Calculated properties

formula & space group & system & functional & remark & result & measured \\
\hline
SiP & C2/m, monoclinic & constrained to the GeP lattice & rVV10 & - & GH 26.05 GPa; Young's modulus (Voigt–Reuss–Hill average) 60.02 GPa & - \\
AgTh2 & I4/mcm, tetragonal & - & DFT-PBEsol & - & GH 29.40 GPa; Young's modulus (Voigt–Reuss–Hill average) 78.83 GPa; elastic constant C11 120.3 GPa; elastic constant C12 70.47 GPa; elastic constant C13 60.96 GPa; elastic constant C33 117.1 GPa & - \\
ZnGe2SnO5 & P3m1, trigonal & - & rVV10 & - & GH 13.63 GPa; Young's modulus (Voigt–Reuss–Hill average) 37.54 GPa; elastic constant C11 158.8 GPa; elastic constant C12 106.1 GPa; elastic constant C13 20.72 GPa; elastic constant C33 31.45 GPa & - \\
CdHg4ZnSe6 & Cm & - & Stillinger-Weber (force field) & - & GH 22.29 GPa; Young's modulus (Voigt–Reuss–Hill average) 58.87 GPa; Poisson's ratio (Hill) 0.320; vL (polycrystal) 3.371 km s⁻¹; transverse wave speed cT in a polycrystalline solid 1.733 km s⁻¹; Debye temperature derived from elastic moduli 192.4 K & - \\
CdPbTe2 & R-3m, rhombohedral & - & PET-OMAD-S (machine-learned potential) & - & GH 20.68 GPa; Young's modulus (Voigt–Reuss–Hill average) 53.74 GPa; elastic constant C11 70.56 GPa; elastic constant C12 32.34 GPa; elastic constant C13 31.67 GPa; elastic constant C33 68.85 GPa & - \\
α-Ti & P63/mmc & - & PET-OMat-S (machine-learned potential) & - & GH 58.53 GPa; Young's modulus (Voigt–Reuss–Hill average) 148.7 GPa; elastic constant C11 194.2 GPa; elastic constant C12 45.81 GPa; elastic constant C13 73.69 GPa; elastic constant C33 200.5 GPa & shear modulus 44 GPa (alpha, hcp, commercially pure), Young's modulus 115.7 GPa (isotropic), C11 160 GPa (single crystal), C12 90 GPa (α (hcp), single crystal, 298 K), C13 69 GPa (hcp), C33 181 GPa (hcp) \\
GaIn2P3 & P3m1, trigonal & - & DFT-PBE & - & GH 35.34 GPa; Young's modulus (Voigt–Reuss–Hill average) 89.39 GPa; elastic constant C11 114.8 GPa; elastic constant C12 38.72 GPa; elastic constant C13 33.35 GPa & - \\
Pb7Zr10 & P-31m, trigonal & - & PET-OMat-S (machine-learned potential) & - & GH 50.37 GPa; Young's modulus (Voigt–Reuss–Hill average) 128.4 GPa; elastic constant C11 169.4 GPa; elastic constant C12 63.55 GPa; elastic constant C13 52.34 GPa; elastic constant C33 180.9 GPa & - \\
SnSi7 & P-43m & - & PET-OMat-S (machine-learned potential) & - & GH 50.80 GPa; Young's modulus (Voigt–Reuss–Hill average) 125.3 GPa; elastic constant C11 128.8 GPa; elastic constant C12 53.11 GPa; elastic constant C44 61.89 GPa; Poisson's ratio (Hill) 0.233 & - \\
GeZrO3 & Pm-3m, cubic & - & RPBE & - & GH 70.44 GPa; Young's modulus (Voigt–Reuss–Hill average) 183.8 GPa; elastic constant C11 297.0 GPa; elastic constant C12 86.77 GPa; elastic constant C44 53.61 GPa & - \\
galena (PbS) & Fm-3m, cubic & - & AM05 & - & GH 33.33 GPa; Young's modulus (Voigt–Reuss–Hill average) 84.22 GPa; elastic constant C11 145.9 GPa; elastic constant C12 16.07 GPa; elastic constant C44 20.59 GPa & shear modulus 32.6 GPa (galena, isotropic mean value for mineral), Young's modulus 84 GPa (cubic, polycrystal, 293 K, isotropic average from single-crystal data), C11 126.1 GPa (rock salt, 300 K), C12 29.8 GPa (cubic), C44 24.8 GPa (cubic) \\
Pb4ZnSe4S4 & R3m, rhombohedral & - & PET-OMAD-S (machine-learned potential) & - & GH 7.37 GPa; Young's modulus (Voigt–Reuss–Hill average) 20.56 GPa; elastic constant C11 48.56 GPa; elastic constant C12 27.79 GPa; elastic constant C13 23.19 GPa; elastic constant C33 49.50 GPa & - \\
CoNiAl2 & Imm2 & - & MACE-MPA-0 (machine-learned potential) & - & GH 86.54 GPa; Young's modulus (Voigt–Reuss–Hill average) 223.3 GPa; Poisson's ratio (Hill) 0.290; vL (polycrystal) 6.971 km s⁻¹; transverse wave speed cT in a polycrystalline solid 3.788 km s⁻¹; Debye temperature derived from elastic moduli 552.5 K & - \\
CuCo & P-6m2, hexagonal & - & MACE-MPA-0 (machine-learned potential) & - & GH 59.21 GPa; Young's modulus (Voigt–Reuss–Hill average) 158.4 GPa; elastic constant C11 278.4 GPa; elastic constant C12 175.1 GPa; elastic constant C13 74.30 GPa; elastic constant C33 273.0 GPa & - \\
CaZrO2S & P4/mmm & - & MACE-MPA-0 (machine-learned potential) & - & GH 41.07 GPa; Young's modulus (Voigt–Reuss–Hill average) 104.7 GPa; elastic constant C11 267.3 GPa; elastic constant C12 70.07 GPa; elastic constant C13 33.55 GPa; elastic constant C33 62.66 GPa & - \\
Al2GaP3 & I-4m2, tetragonal & - & DFT (LDA) & - & GH 51.42 GPa; Young's modulus (Voigt–Reuss–Hill average) 129.4 GPa; elastic constant C11 168.0 GPa; elastic constant C12 34.58 GPa; elastic constant C13 65.45 GPa & - \\
CoPtGeSi & Pmc2_1, orthorhombic & - & SevenNet-0 (machine-learned potential) & - & GH 40.15 GPa; Young's modulus (Voigt–Reuss–Hill average) 109.8 GPa & - \\
Co2Pd2Fe3Mn & P4mm, tetragonal & - & PET-OMat-S (machine-learned potential) & - & GH 67.95 GPa; Young's modulus (Voigt–Reuss–Hill average) 179.0 GPa; elastic constant C11 234.7 GPa; elastic constant C12 96.53 GPa; elastic constant C13 147.3 GPa; elastic constant C33 223.1 GPa & - \\
NaCdP & P63mc & - & DFT-PBE & - & GH 13.05 GPa; Young's modulus (Voigt–Reuss–Hill average) 34.05 GPa; elastic constant C11 90.81 GPa; elastic constant C12 42.66 GPa; elastic constant C13 4.87 GPa & - \\
CsCl-type AuMn & - & - & PET-OMat-S (machine-learned potential) & - & GH 27.66 GPa; Young's modulus (Voigt–Reuss–Hill average) 76.23 GPa; Poisson's ratio (Hill) 0.378 & - \\
ordered CdS0.6Se0.4 & I-4m2, tetragonal & - & Stillinger-Weber (force field) & - & GH 36.92 GPa; Young's modulus (Voigt–Reuss–Hill average) 91.36 GPa; elastic constant C11 109.8 GPa; elastic constant C12 26.47 GPa; elastic constant C13 37.47 GPa; elastic constant C33 98.99 GPa & - \\
SnInMg6 & P4/mmm, tetragonal & - & SevenNet-0 (machine-learned potential) & - & GH 7.00 GPa; Young's modulus (Voigt–Reuss–Hill average) 19.79 GPa; elastic constant C11 51.81 GPa; elastic constant C12 31.62 GPa; elastic constant C13 31.44 GPa; elastic constant C33 52.12 GPa & - \\
ordered Ga0.4Al0.6As & R3m, rhombohedral & - & GFN1-xTB (tight binding) & - & GH 28.77 GPa; Young's modulus (Voigt–Reuss–Hill average) 74.87 GPa; elastic constant C11 107.6 GPa; elastic constant C12 43.95 GPa; elastic constant C13 37.42 GPa; elastic constant C33 112.8 GPa & - \\
simple cubic Sn & - & - & DFT-PBEsol & - & GH 13.48 GPa; Young's modulus (Voigt–Reuss–Hill average) 37.37 GPa; elastic constant C11 127.8 GPa; elastic constant C12 18.12 GPa; elastic constant C44 2.26 GPa & Sn (I41/amd): shear modulus 18 GPa (cast); Sn (β, I41/amd): Young's modulus 50 GPa \\
Li2AgP & P63/mmc & - & MACE-MPA-0 (machine-learned potential) & - & GH 24.31 GPa; Young's modulus (Voigt–Reuss–Hill average) 63.26 GPa; elastic constant C11 104.6 GPa; elastic constant C12 64.98 GPa; elastic constant C13 13.07 GPa; elastic constant C33 97.31 GPa & - \\
Y6GaAlN8 & P3m1 & - & MACE-MPA-0 (machine-learned potential) & - & GH 35.72 GPa; Young's modulus (Voigt–Reuss–Hill average) 95.65 GPa; elastic constant C11 148.6 GPa; elastic constant C12 101.6 GPa; elastic constant C13 82.82 GPa; elastic constant C33 99.21 GPa & - \\
AlIn2P3 & I-4m2, tetragonal & - & PET-MAD-S 1.6 (machine-learned potential) & - & GH 35.79 GPa; Young's modulus (Voigt–Reuss–Hill average) 91.60 GPa; elastic constant C11 123.8 GPa; elastic constant C12 30.34 GPa; elastic constant C13 53.64 GPa; elastic constant C33 100.2 GPa & - \\
CoBe5O6 & Cm, monoclinic & - & MACE-MPA-0 (machine-learned potential) & not the ground state & GH 83.74 GPa; Young's modulus (Voigt–Reuss–Hill average) 214.9 GPa & - \\
HfSiO4 & F-43m, cubic & - & DFT-PBEsol & - & GH 22.20 GPa; Young's modulus (Voigt–Reuss–Hill average) 62.49 GPa; elastic constant C11 132.4 GPa; elastic constant C12 103.0 GPa; elastic constant C44 29.24 GPa & HfSiO4 (I41/amd): Young's modulus 297 GPa (powder, nanoindentation) \\
zinc-blende AlP & F-43m & - & DFT-r2SCAN & - & GH 52.15 GPa; Young's modulus (Voigt–Reuss–Hill average) 131.4 GPa; elastic constant C11 138.2 GPa; elastic constant C12 67.43 GPa; elastic constant C44 67.62 GPa & - \\
Al2Sn & Immm, orthorhombic & - & PET-MAD-S 1.6 (machine-learned potential) & - & GH 11.85 GPa; Young's modulus (Voigt–Reuss–Hill average) 33.47 GPa; Poisson's ratio (Hill) 0.412; vL (polycrystal) 4.038 km s⁻¹; transverse wave speed cT in a polycrystalline solid 1.565 km s⁻¹; Debye temperature derived from elastic moduli 195.4 K & - \\
Hf2SiN4 & Cc & - & PET-OMat-S (machine-learned potential) & - & GH 77.05 GPa; Young's modulus (Voigt–Reuss–Hill average) 198.8 GPa; Poisson's ratio (Hill) 0.290; vL (polycrystal) 5.431 km s⁻¹; transverse wave speed cT in a polycrystalline solid 2.952 km s⁻¹; Debye temperature derived from elastic moduli 430.3 K & - \\